Calculated properties

vdW-DF-cx predicts that LaYAl2O6 in R32 (+2.4% uniaxial strain along [0001]) has a hole effective mass (harmonic mean over directions) of 1.671 m₀.
GFN1-xTB (tight binding) gives ordered MoS1.5Se0.5 in P3m1 (+1.5% uniaxial strain along [1-100]) (remark: doubtful: it relaxed to a cell whose proportions differ from the given one's by over 8%) a mean atomic volume of 18.6 Å3/atom.
r²SCAN predicts that La2YLuO6 in Pm (remark: doubtful: it includes the strain energy of another functional's geometry) has a formation energy from the elements of -3.80 eV per atom.
GGA-PBE gives InPS4 in I-4 a mean atomic volume of 26.2 Å3/atom. When it is measured, the volume is 23.87 Å³/atom (diffraction).
LDA predicts that YNbO4 in P21/c (-1% biaxial strain in the (100) plane) (remark: doubtful) has an electron band mass of 0.62 m₀.
GGA-PBE predicts that ordered PbHf0.5Zr0.5O3 in Pmm2 (remark: doubtful: it includes the strain energy of another functional's geometry) has a formation energy from the elements of -2.53 eV per atom.
GGA-PBE predicts that Lu9W4Mn in P63/mmc has a total magnetic moment per atom of 0.00 Bohr magnetons per atom.
WC gives IrCo2Ni in P4/mmm (at 8 GPa) a total magnetic moment per atom of 0.93 Bohr magnetons per atom.